First-principles data

Formula; Space group; Case; Method; Remark; Result; measured
tetragonal cesium monosilicide; I41/acd, no. 142; -; PBE; -; electron effective mass m* 0.49 mₑ; -
rhombohedral Co6Nb7; R-3m, no. 166; ε_[0001] = +1%, uniaxial; PET-MAD-S 1.6 (machine-learned potential); -; average volume per atom 14 Å³ per atom; -
tetragonal FeNi3Pd3Pt; P-4m2, no. 115; strained +2.25% in shear between [001] and [100]; PBE; -; computed electronic band gap 0.0 eV; -
thortveitite-type YDS; -; ε_[001] = +1%, uniaxial; GW (G₀W₀@PBEsol); -; computed lowest direct band-gap energy E_dir 6.923 eV; -
orthorhombic K2O6TaV; Amm2, no. 38; -0.75% (001) biaxial strain; PBEsol; -; computed electronic band gap 2.0 eV; -
hexagonal In3LiNi6Sb3; P-6m2, no. 187; -; PBE; -; N(E) within ~0.4 eV of E_F 0.497 states/eV per atom; -
orthorhombic ordered Ta0.2Nb0.8; Fmmm, no. 69; -; PET-OMat-S (machine-learned potential); without LO-TO splitting; highest Γ-point phonon frequency 167 1/cm; -
orthorhombic ordered In0.5Ga0.5Se0.25Te0.75; Fmm2, no. 42; -3% (100) biaxial strain; RPBE; -; average volume per atom 31 Å³ per atom; -
hexagonal Sn2Sr; P6/mmm, no. 191; -; r2SCAN; -; average volume per atom 33 Å³ per atom; -
hexagonal FeLa3O9W; P63, no. 173; -; r2SCAN; -; magnetization M 0.0 μB/atom; -
hexagonal close-packed aluminum; -; initially HCP; LDA; -; "elastic constant C13 59.11 GPa; elastic constant C33 121.7 GPa; elastic constant C44 13.08 GPa; total-energy difference E − E_P63/mmc 18.92 meV per atom; Poisson's ratio (Voigt–Reuss–Hill average) 0.377; longitudinal acoustic velocity (polycrystalline average) 6.256 km s⁻¹"; "Al (Fm-3m): Poisson's ratio 0.34 (bulk); Al (phase not stated): longitudinal speed of sound 6.42 km/s (298 K, orientation average)"
orthorhombic hafnium germanate; Pmmm, no. 47; at 5 GPa; MACE-MPA-0 (machine-learned potential); -; average volume per atom 11 Å³ per atom; HfGeO4 (I41/a) at ambient pressure: volume 10.34 Å³/atom (diffraction)
W2TaMoP4; P-6m2; -; PBE; -; E_f -0.6 eV atom⁻¹; -
GaAl2PAs2; P3m1; +2.25% biaxial strain in the (0001) plane; optB88-vdW; -; computed electronic band gap 0.7 eV; -
trigonal lithium aluminum disulfide; P3m1, no. 156; -; LDA; -; compression modulus 49 GPa; -
tetragonal AgKO; I4/mmm, no. 139; -; LDA; -; average volume per atom 20 Å³ per atom; volume 22.40 Å³/atom (diffraction)
monoclinic Al5Cu3; Pm, no. 6; ε_[100] = +2%, uniaxial; PBE; doubtful; elastic strain energy 2.132 meV per atom; -
tetragonal BGeLiO4; I-4, no. 82; +2.4% (001) biaxial strain; PBEsol; -; "a-axis lattice constant 4.618 angstrom; unit-cell parameter c 6.740 angstrom; ρ 3.567 g/cm3; nearest-neighbor distance averaged over all atoms 1.599 angstrom; shortest center-to-vertex distance in the O coordination polyhedron 1.478 angstrom; d_max from O to its first coordination shell 1.478 angstrom"; unstrained BGeLiO4 (I-4): a = 4.501, c = 6.898 Å
tetragonal AlLa2O6V; P4/mmm, no. 123; -; PBEsol; -; "ρ 6.738 g/cm3; nearest-neighbor distance averaged over all atoms 2.048 angstrom; a-axis lattice constant 3.811 angstrom; unit-cell parameter c 7.667 angstrom; average nearest-neighbor distance at the 6-coordinate V site 1.928 angstrom"; -
monoclinic PtSe4Ta; C2/m, no. 12; at 4 GPa; PBE+D3(BJ); -; "a-axis lattice constant 12.60 angstrom; cell parameter along the b axis 3.563 angstrom; unit-cell parameter c 6.122 angstrom; ρ 9.548 g/cm3; nearest-neighbor distance averaged over all atoms 2.543 angstrom"; -
tetragonal ordered Ga0.8Al0.2As; I-4m2, no. 119; -; MACE-MPA-0+D3(BJ) (machine-learned potential); -; lowest Γ-point phonon frequency excluding acoustic modes (imaginary reported as negative) 59.62 1/cm; -
TiO2; P6222; -; LDA; -; total-energy difference E − E_P3121 0.04 meV per atom; -
trigonal lanthanum titanium trioxide; P3m1, no. 156; -; PBEsol; -; E_f -3.0 eV atom⁻¹; -
monoclinic ordered Sn0.5Si0.5O2; P21, no. 4; -; PBEsol; -; "a-axis lattice constant 7.502 angstrom; cell parameter along the b axis 7.478 angstrom; unit-cell parameter c 7.503 angstrom; ρ 3.326 g/cm3; nearest-neighbor distance averaged over all atoms 1.733 angstrom; ∠(a, c) of the conventional cell 90.05 degrees"; -